DFT results

r2SCAN gives vanadium incorporated on the tin sublattice in a sheet of Sn2TiS6 (12.5% V substitution) a calculated width of the largest electronic gap close to E_F of 0.377 eV and a calculated highest occupied to lowest unoccupied eigenvalue gap of 0.000 eV.
HSEsol gives germanium incorporated on the silicon sublattice in half-Heusler AlLiSi (site fraction 1/16) a calculated width of the largest electronic gap close to E_F of 0.381 eV and a calculated highest occupied to lowest unoccupied eigenvalue gap of 0.381 eV.
In the lab, VYO3 (Pnma) shows a band gap of 1.6 eV (orthorhombic distorted perovskite, single crystal, spectroscopic ellipsometry). HISS predicts that perovskite VYO3 (Pnma) (remark: doubtful) has a calculated width of the largest electronic gap close to E_F of 3.792 eV.
HSE06 gives germanium incorporated on the bismuth sublattice in Bi2SSe2 (C2/m) (site fraction 1/14) (remark: doubtful) a calculated width of the largest electronic gap close to E_F of 0.418 eV.
MN12-SX predicts that Cd2BeSeTe2 (Imm2) has a calculated width of the largest electronic gap close to E_F of 1.797 eV and a calculated highest occupied to lowest unoccupied eigenvalue gap of 1.797 eV.
As measured, undoped TiS2 (P-3m1) has a band gap of 0.2 eV (approximate, degenerate semiconductor). HSE06 predicts that Se substituting for S in TiS2 (I41/amd) (1 in 32) (remark: doubtful: the cells may differ in a second way, such as a distortion that only some of them made, so their differences needn't come from the stated change) has a calculated width of the largest electronic gap close to E_F of 0.506 eV and a calculated highest occupied to lowest unoccupied eigenvalue gap of 0.506 eV.
Experimentally, undoped ZnSnAs2 (I-42d) has a band gap of 0.7 eV (polycrystal, thermal gap from Arrhenius slope of high-temperature conductivity). r2SCAN+rVV10 predicts that gallium incorporated on the tin sublattice in chalcopyrite zinc tin arsenide (I-42d) (site fraction 1/8) has a calculated width of the largest electronic gap close to E_F of 0.460 eV and a calculated highest occupied to lowest unoccupied eigenvalue gap of 0.000 eV.
HSEsol predicts that Sb substituting for Te (next to 1 Ga and 2 In) in a sheet of In2Ga4Te3S3 (16.7% Sb) has a calculated width of the largest electronic gap close to E_F of 1.219 eV and a calculated highest occupied to lowest unoccupied eigenvalue gap of 0.000 eV.
HISS+SOC gives Pb substituting for Sn in SnGe2Si5 (Amm2) (1 in 4) a calculated width of the largest electronic gap close to E_F of 0.357 eV and a calculated highest occupied to lowest unoccupied eigenvalue gap of 0.357 eV.
HSE06 gives neutral rubidium on the potassium site in Au2KRb3Sb2 (Pm) (simulation box of 32 atoms) a calculated width of the largest electronic gap close to E_F of 1.608 eV and a calculated highest occupied to lowest unoccupied eigenvalue gap of 1.608 eV.
PBEsol predicts that a neutral O interstitial in SnGe3O8 (C2/m) (36-atom cell) has a calculated width of the largest electronic gap close to E_F of 1.443 eV and a calculated highest occupied to lowest unoccupied eigenvalue gap of 1.443 eV.
DD-RSH-CAM predicts that cadmium incorporated on the silver sublattice in potassium tetrafluoroargentate(III) (I4/mcm) (site fraction 1/4) (remark: doubtful) has a calculated width of the largest electronic gap close to E_F of 5.233 eV.
HSE06 predicts that iron incorporated on the tungsten sublattice in scheelite-type calcium tungstate (12.5% Fe substitution) has a calculated width of the largest electronic gap close to E_F of 3.519 eV, a calculated highest occupied to lowest unoccupied eigenvalue gap of 3.519 eV, a net spin magnetic moment per cell of 2 Bohr magnetons and a highest spin moment of any atom of 1.522 Bohr magnetons.
vdW-DF-cx gives Ti4Bi2NaKO12 (Amm2) a calculated width of the largest electronic gap close to E_F of 2.357 eV and a calculated highest occupied to lowest unoccupied eigenvalue gap of 2.357 eV.
sX-LDA gives SnHfZn4O8 (P2/m) a calculated width of the largest electronic gap close to E_F of 3.439 eV and a calculated highest occupied to lowest unoccupied eigenvalue gap of 3.439 eV.
HSE06 predicts that a neutral selenium-site vacancy (site 4 of 5) in a sheet of Sn4TiS5Se5 (simulation box of 30 atoms) has a calculated width of the largest electronic gap close to E_F of 1.012 eV and a calculated highest occupied to lowest unoccupied eigenvalue gap of 1.012 eV.
HSE06 predicts that vanadium incorporated on the tungsten sublattice in AlWO4 (C2/m) (site fraction 1/6) has a calculated width of the largest electronic gap close to E_F of 2.357 eV, a calculated highest occupied to lowest unoccupied eigenvalue gap of 2.357 eV, a net spin magnetic moment per cell of 1 Bohr magnetons and a highest spin moment of any atom of 0.836 Bohr magnetons.
r2SCAN+rVV10 gives a neutral oxygen-site vacancy (site 2 of 5) in H4MnPO5F (P-1) (simulation box of 24 atoms) a calculated width of the largest electronic gap close to E_F of 3.031 eV and a calculated highest occupied to lowest unoccupied eigenvalue gap of 3.031 eV.
RS-DDH predicts that CdMgGe2P4 (I-4) has a calculated width of the largest electronic gap close to E_F of 1.983 eV and a calculated highest occupied to lowest unoccupied eigenvalue gap of 1.983 eV.
LDA gives neutral oxygen in an interstitial position in Zn6MgS6Se (R3m) (simulation box of 42 atoms) a calculated width of the largest electronic gap close to E_F of 1.744 eV and a calculated highest occupied to lowest unoccupied eigenvalue gap of 1.744 eV.
rVV10 predicts that a neutral Br interstitial in Ca2HgBr6 (C2/m) (27-atom cell) has a calculated width of the largest electronic gap close to E_F of 1.250 eV and a calculated highest occupied to lowest unoccupied eigenvalue gap of 0.000 eV.
HSE06 predicts that palladium incorporated on the platinum sublattice in SnPtLaLi (F-43m) (site fraction 1/8) has a calculated width of the largest electronic gap close to E_F of 0.836 eV and a calculated highest occupied to lowest unoccupied eigenvalue gap of 0.836 eV.
HSE06 predicts that tin incorporated on the lead sublattice in Pb2Na2S3 (P-1) (site fraction 1/10) has a calculated width of the largest electronic gap close to E_F of 1.809 eV and a calculated highest occupied to lowest unoccupied eigenvalue gap of 1.809 eV.
r2SCANh predicts that In5NP2As2 (Cm) has a calculated width of the largest electronic gap close to E_F of 0.242 eV and a calculated highest occupied to lowest unoccupied eigenvalue gap of 0.242 eV.
In the lab, In2Ba3O6 (I4/mmm) shows a band gap of 2.8 eV (tetragonal, powder). HSE06 predicts that In2Ba3O6 (I4/mmm) has a calculated width of the largest electronic gap close to E_F of 2.097 eV and a calculated highest occupied to lowest unoccupied eigenvalue gap of 2.097 eV.
vdW-DF-cx predicts that TlRbS (C2/m) has a calculated width of the largest electronic gap close to E_F of 1.537 eV and a calculated highest occupied to lowest unoccupied eigenvalue gap of 1.537 eV.
Measurements on undoped BaTiO3 (tetragonal perovskite) find a band gap of 3.2 eV (approximate value). r2SCAN predicts that magnesium incorporated on the titanium sublattice in rhombohedral barium titanate (site fraction 1/7) has a calculated width of the largest electronic gap close to E_F of 2.668 eV and a calculated highest occupied to lowest unoccupied eigenvalue gap of 0.000 eV.
HSE06 gives Hg substituting for Cd in Cd3Zn4Se7 (R3) (1 in 6) a calculated width of the largest electronic gap close to E_F of 1.741 eV and a calculated highest occupied to lowest unoccupied eigenvalue gap of 1.741 eV.
In the lab, undoped HfS3 (ZrSe3 type, P21/m) shows an optical gap of 2.8 eV (optical absorption). DD-PBE0 gives Ir substituting for Hf in HfS3 (P21/m) (12.5% Ir) a calculated width of the largest electronic gap close to E_F of 1.097 eV, a calculated highest occupied to lowest unoccupied eigenvalue gap of 0.564 eV, a net spin magnetic moment per cell of 1 Bohr magnetons and a highest spin moment of any atom of 0.321 Bohr magnetons.
TM gives MgZn3Se4 (P-43m) a calculated width of the largest electronic gap close to E_F of 1.781 eV and a calculated highest occupied to lowest unoccupied eigenvalue gap of 1.781 eV.
As measured, undoped CdSiAs2 (chalcopyrite, I-42d) has a band gap of 1.55 eV. HSE06 predicts that Ge substituting for Cd in chalcopyrite CdSiAs2 (I-42d) (1 in 10) has a calculated width of the largest electronic gap close to E_F of 0.706 eV and a calculated highest occupied to lowest unoccupied eigenvalue gap of 0.706 eV.
BEEF-vdW predicts that phosphorus incorporated on the sulfur sublattice in HfCuNS (R-3m) (site fraction 1/8) has a calculated width of the largest electronic gap close to E_F of 0.637 eV and a calculated highest occupied to lowest unoccupied eigenvalue gap of 0.000 eV.